## tetragonal Ag2HgGeTe4 (I-4)
HSE06 hybrid DFT results
computed Eg (direct): 0.57 eV
computed E_gap with SO coupling: 0.30 eV
theoretical density: 6.40 g/cm³
E_hull (compound itself excluded from the hull): -14 meV/atom

## Ca3SnH2 (Cmcm)
HSE06 hybrid DFT results
computed Eg (direct): 0.55 eV

## LuAlO3 perovskite
HSE06 hybrid DFT results
computed Eg (direct): 7.76 eV
computed E_gap with SO coupling: 7.72 eV

## Pb2Ti4O9F2 (C2/m)
r2SCAN+U results
computed Eg (direct): 3.17 eV

## Ho4Zr3O12 (P-1)
HSE06 hybrid DFT results
remark: 4f levels left out
computed Eg (direct): 6.01 eV

## monoclinic YSb3Te6 (P21/m)
HSE06 hybrid DFT results
computed Eg (direct): 0.80 eV

## orthorhombic ScInS3 (Fddd)
HSE06 hybrid DFT results
computed Eg (direct): 2.55 eV

## rhombohedral ordered GeTe0.75Se0.25 (R3m)
HSE06 hybrid DFT results
computed Eg (direct): 0.48 eV

## orthorhombic Ag2BiO3 (Pnn2)
r2SCAN meta-GGA results
computed Eg (direct): 0.96 eV
expt.: optical gap = 1.25 eV (roughly, at an unstated temperature, by spectroscopic ellipsometry, on a polycrystal)

## tetragonal AgCuZnSnTe4 (I-4)
HSE06 hybrid DFT results
computed Eg (direct): 0.44 eV

## Sr2Sb2O7 (Imma)
HSE06 hybrid DFT results
computed Eg (direct): 3.74 eV
theoretical density: 5.90 g/cm³
E_hull (compound itself excluded from the hull): -42 meV/atom

## tetragonal ordered GeTe0.8Se0.2 (I4/mmm)
HSE06 hybrid DFT results
computed Eg (direct): 0.36 eV

## Ba3Al3P5 (R-3c)
HSE06 hybrid DFT results
computed Eg (direct): 2.20 eV

## orthorhombic Ga2TiO5 (Cmcm)
HSE06 hybrid DFT results
computed Eg (direct): 4.73 eV
computed E_gap with SO coupling: 4.65 eV

## HgCd4S5 (R3m)
HSE06 hybrid DFT results
computed Eg (direct): 1.54 eV
computed E_gap with SO coupling: 1.53 eV

## monoclinic Cu3In2GaTe6 (C2)
HSE06 hybrid DFT results
computed Eg (direct): 1.14 eV
theoretical density: 5.87 g/cm³
E_hull (compound itself excluded from the hull): 3 meV/atom

## monoclinic Dy2O2(SO4) (C2/c)
HSE06 hybrid DFT results
remark: 4f levels left out
computed Eg (direct): 7.18 eV

## GaAlAsP (I212121)
HSE06 hybrid DFT results
computed Eg (direct): 2.21 eV
computed E_gap with SO coupling: 2.09 eV
theoretical density: 3.88 g/cm³
E_hull (compound itself excluded from the hull): 21 meV/atom

## corundum-type In2O3 (R-3c)
HSE06 hybrid DFT results
computed Eg (direct): 2.78 eV
theoretical density: 7.27 g/cm³
E_hull (compound itself excluded from the hull): 26 meV/atom
expt.: density = 7.31 g/cm³ (rhombohedral); In2O3 (bixbyite, Ia-3): band gap = 2.93 eV

## monoclinic RbNaCd3O4 (Cm)
r2SCAN meta-GGA results
computed Eg (direct): 0.87 eV

## monoclinic Ge5Te6 (C2/m)
HSE06 hybrid DFT results
computed Eg (direct): 0.68 eV

## orthorhombic Cr2SiO4 (Fddd)
HSE06 hybrid DFT results
computed Eg (direct): 3.98 eV
theoretical density: 4.17 g/cm³
E_hull (compound itself excluded from the hull): 49 meV/atom

## monoclinic ordered BeGeAs1.5P0.5 (C2)
HSE06 hybrid DFT results
computed Eg (direct): 1.68 eV

## orthorhombic K4SnSe4 (Pnma)
r2SCAN+rVV10 results
computed Eg (direct): 2.15 eV